Calculations on AgInSe2 in R-3m with OFR2 yield a calculated electronic band gap of 0.00 eV. In the lab, AgInSe2 (chalcopyrite, I-42d) shows a band gap of 1.22 eV (13 K, optical absorption). With HISS, we obtain for monoclinic Sn<sub>3</sub>HgSbAs in P2<sub>1</sub>/m a calculated electronic band gap of 0.00 eV. Calculations on a substitutional Bi impurity at the Te site (BiTe) (site 2 of 3) in monoclinic HgIn<sub>4</sub>Te<sub>3</sub> in P2/c (1 in 12) with MS-PBEl yield a density of states within about 0.4 eV of the Fermi energy of 0.376 states/eV per atom. With LDA, we obtain for tetragonal Cu<sub>8</sub>Se in I4/mmm a density of states within about 0.2 eV of the Fermi energy of 0.310 states/eV per atom. With LDA, we obtain for the (110) surface of UAs in Pm-3m (7.3 Å film) a density of states within about 0.2 eV of the Fermi energy of 2.869 states/eV per atom, a spin polarization near the Fermi level of 75.83 % and a largest single-site spin moment (m<sub>max</sub>) of 2.343 μB. Calculations on monoclinic CuY<sub>6</sub>Se<sub>3</sub>S<sub>2</sub> in C2/m with HISS yield a density of states within about 0.4 eV of the Fermi energy of 0.291 states/eV per atom. With r2SCAN+SOC, we obtain for a substitutional Ge impurity at the Ga site (GeGa) (site 2 of 2) in tetragonal Ga<sub>3</sub>ZnTi<sub>12</sub> in P4/mmm (1 in 6) a density of states within about 0.4 eV of the Fermi energy of 1.074 states/eV per atom. With MS-B86bl, we obtain for cubic Zn<sub>4</sub>Ni<sub>4</sub>Co<sub>4</sub>ZrHf<sub>3</sub> in P-43m a density of states within about 0.4 eV of the Fermi energy of 0.694 states/eV per atom. Calculations on tetragonal PtHf<sub>2</sub>Si<sub>2</sub> in P4/mbm with LDA (remark: doubtful: it includes the strain energy of another functional's geometry) yield a ΔH<sub>f</sub> of -1.02 eV per atom. With r2SCAN+rVV10+SOC, we obtain for neutral Te on the S site (TeS) (next to 4 Cd) in trigonal ZnCd<sub>3</sub>S<sub>3</sub>Te in P3m1 (32-atom cell, from the pure elements) (remark: doubtful: it includes the strain energy of another functional's geometry) a defect formation energy of 0.85 eV. With r2SCAN, we obtain for tetragonal IrTiSr in P4/nmm an a-axis length of 4.272 Å and a c lattice constant of 8.465 Å. Calculations on tetragonal ZrNaRb<sub>2</sub>OF<sub>5</sub>(100) in I4mm (6.1 Å film) with PBEsol yield an ionization energy of 6.19 eV. With HSE06, we obtain for neutral Rh on the Zr site (RhZr) in cubic ZnRhZrMg in F-43m (32-atom cell) a density of states within about 0.4 eV of the Fermi energy of 0.425 states/eV per atom. With r2SCAN, we obtain for orthorhombic Ga<sub>2</sub>Pd<sub>2</sub>Ba<sub>3</sub>(100) in Immm (10.9 Å film) a density of states within about 0.2 eV of the Fermi energy of 0.649 states/eV per atom. Calculations on Cu2InAlS4 in Fmm2 with PBEsol yield a strong optical absorption onset E<sub>onset</sub> at 10 μm⁻¹ of 2.034 eV, a reflectivity at 589 nm of 25.95 %, a refractive index n (λ = 589 nm) of 2.988, an imaginary refractive index (589 nm) of 0.486, a refractive index n (λ = 193 nm) of 2.348 and an imaginary refractive index (193 nm) of 1.846. Calculations on rhombohedral ZnCu<sub>2</sub>AuY<sub>4</sub>(10-10) in R-3m (5.7 Å film) with BLYP yield a calculated electronic band gap of 0.00 eV. Calculations on a neutral K vacancy in CsKO in C2/m (36-atom cell, from the pure elements) with MACE-MPA-0 (machine-learned potential) yield a defect formation energy of 1.69 eV. Calculations on a substitutional Cd impurity at the In site (CdIn) in rhombohedral Al<sub>3</sub>InZn<sub>2</sub>O<sub>8</sub> in R-3m (1 in 4) with r2SCAN+rVV10 yield a calculated largest spacing between adjacent energy levels near the Fermi level of 2.888 eV and a calculated highest occupied to lowest unoccupied eigenvalue gap of 0.000 eV. Calculations on a 2D sheet of hexagonal GaNi<sub>3</sub>Te<sub>2</sub> in P6<sub>3</sub>/mmc (4 layers) with HSE06+D3(BJ) yield a calculated electronic band gap of 0.00 eV. Calculations on neutral interstitial Pd (Pd<sub>i</sub>) in tetragonal Sn<sub>4</sub>In<sub>2</sub>PdSr<sub>2</sub> in I4/mmm (36-atom cell, from the pure elements) with HSE06 (remark: doubtful: it includes the strain energy of another functional's geometry) yield a defect formation energy of -0.34 eV. Calculations on a substitutional Cl impurity at the As site (ClAs) in NiAs-type aluminium arsenide (1 in 18) with SevenNet-0 (machine-learned potential) yield an energy of substitution of -0.49 eV. With DD-r2SCANH, we obtain for ilmenite-type lithium metaniobate a calculated largest spacing between adjacent energy levels near the Fermi level of 6.512 eV and a calculated highest occupied to lowest unoccupied eigenvalue gap of 6.512 eV. In experiments on LiNbO3 (ferroelectric, R3c), the optical gap is 3.78 eV (direct, optical absorption). With HSE06, we obtain for orthorhombic V<sub>3</sub>SiC in Cmcm a density of states within about 0.4 eV of the Fermi energy of 0.407 states/eV per atom. With LDA, we obtain for the (001) surface of Cs2PdH2 in Pnnm (10.8 Å film) an electron affinity of 1.50 eV.